With PBEsol, we obtain for a Mg-on-Fe substitution in orthorhombic HFeSe2 (Pnnm) (with 25% magnesium and +0.8% equibiaxial strain parallel to (001) in the ordered crystal's frame) a total spin moment m_s of the cell of 3.497 μ_B and a largest atomic spin magnetic moment of 1.172 μ_B. Calculations on the (100) surface of Mg4ZnS5 (C2/m) (15.9 Å film) with HSE06@PBE yield an EA of 3.43 eV. With vdW-DF-cx, we obtain for trigonal hafnium telluride (HfTe2) (P-3m1) a N(E) within ~0.2 eV of E_F of 0.301 states/eV per atom and a ⟨v_F⟩ of 5.190 10⁵ m/s. Calculations on Cl substituting for Se in AgTlSe (Pnma) (1 in 8) with PBE yield a lattice parameter a of 8.412 Å, a b of 4.727 Å, a c-axis lattice parameter of 7.784 Å, a ⟨d_NN⟩ (dopant site, 3-fold coordination) of 3.058 Å and a relative change in mean atomic volume of 1.577 %. Calculations on PdNiSi2 (Pmn21) with PBE yield an atomic volume of 13.7 A^3/atom. Calculations on the (010) surface plane of orthorhombic PbGeSSe (Pmn2_1) (thickness t = 11.5 Å) with LDA yield an EA of 3.25 eV. With SevenNet-l3i5 (machine-learned potential), we obtain for tetragonal barium indium oxide (Ba3In2O6) (I4/mmm) an atomic volume of 18.1 A^3/atom. Experimentally, it has a volume of 17.29 Å³/atom (diffraction). Calculations on a two-dimensional crystal of monoclinic BiSb3Se3Te3 (Cm) (2-layer-thick film) with PBE+D3 (remark: doubtful) yield an EA of 5.15 eV.